W3SiGe5 (space group C2), +5.4% shear strain between [001] and [010] by SG4 -> softest optical mode frequency at q = 0 (negative if unstable) 111.3 1/cm
2H-WTe2 (space group P63/mmc), +0.8% uniaxial strain along [0001] by r²SCAN+rVV10 -> computed VBM–CBM gap 1.0 eV [experiment: WTe2 (1T' monolayer, Pmn21): band gap = 0.06 eV (monolayer, film, ARPES)]